Simulation summary

According to PET-OMat-S (machine-learned potential), tetragonal Na₂Al₂SiAs (P4mm, No. 99) has an elastic constant C44 of 17.08 GPa.
According to PBE, monoclinic TaVO₅ (P2₁/m, No. 11) (sheared by +1.12% between the [010] and [001] axes) (remark: doubtful) has a mean electron effective mass of 2.53 electron masses.
According to PBE+D2, trigonal SbGaN₂ (P3m1, No. 156) (remark: doubtful: it includes the strain energy of another functional's geometry) has a formation energy of 0.18 eV per atom.
At the PET-OMat-S (machine-learned potential) level, tetragonal Sc₅In₂N₇ (I4/mmm, No. 139) ([001] axis strained uniaxially by +0.75%) shows a volume of 12.0 Å³ per atom.
At the PBE level, orthorhombic RuCu₂Al₆ (Fmmm, No. 69) (remark: doubtful) shows a density of states within about 0.4 eV of the Fermi level of 0.450 states/eV per atom.
According to PBE, monoclinic Sn₂Si₃Ge₅ (Cm, No. 8) (remark: doubtful: so small a gap may close between the k-points) has a theoretical band gap of 0.04 eV.
According to rev-vdW-DF2, tetragonal PbHfO₂S (P4/mmm, No. 123) (remark: doubtful) has a hole mass (harmonic mean over directions) of 1.751 m_e.
According to PBE+D3(BJ), trigonal Hf₃V₂Te₁₀ (P-3m1, No. 164) has a density of 8.031 g/cm³, a mean distance to the nearest neighbour of 2.798 Å, a lattice constant a of 3.778 Å, a lattice constant c of 32.01 Å and a mean distance from the Te site to its 3 nearest neighbours of 2.798 Å.
At the r2SCAN+rVV10 level, tetragonal MnFe₆Co (P4/mmm, No. 123) (P4/mmm ordering, 100% unlike pairs) shows a density of states within about 0.4 eV of the Fermi level of 0.664 states/eV per atom, a spin polarisation near the Fermi level of -51.01 % and a largest spin moment on one atom of 3.364 μB.
According to PBEsol, monoclinic Cd₃Se₃O₁₀ (P2₁, No. 4) ((010) biaxial strain, ε = -1.5%) has a volume of 14.1 Å³ per atom. As measured, unstrained Cd3Se3O10 (P21) has a volume of 14.24 Å³/atom (293 K, diffraction).
At the r2SCAN level, B3 AlSb ([111] axis strained uniaxially by -1%) (remark: doubtful: the k-points may have missed a band edge, or a crossing of bands) shows a mean electron effective mass of 0.34 electron masses. In the lab, unstrained AlSb (F-43m) shows an electron mass of 0.3 m_e (mean value).
At the MACE-MPA-0 (machine-learned potential) level, Heusler MnCo₂Ga (Fm-3m, No. 225) shows a volume of 11.8 Å³ per atom.
At the PBE level, trigonal GaAlNP (P3m1, No. 156) ([11-20] axis strained uniaxially by -3%) shows a lowest optical phonon at the zone centre (negative if imaginary) of 123.0 cm⁻¹.
According to MACE-MPA-0 (machine-learned potential), orthorhombic SnHfSi₂O₈ (Pmmm, No. 47) has a formation energy of -2.53 eV per atom.
At the PET-OMat-S (machine-learned potential) level, orthorhombic Hf₂ZrRuN₄ (Pmmm, No. 47) shows a lowest optical phonon at the zone centre (negative if imaginary) of -125.7 cm⁻¹.
According to PET-OMAD-S (machine-learned potential), kesterite Cu2ZnSnSe4 (I-4) (+2% uniaxial strain along [110]) has a volume of 22.8 Å³ per atom. Experimentally, unstrained Cu2ZnSnSe4 (I-42m) has a volume of 22.93 Å³/atom (diffraction).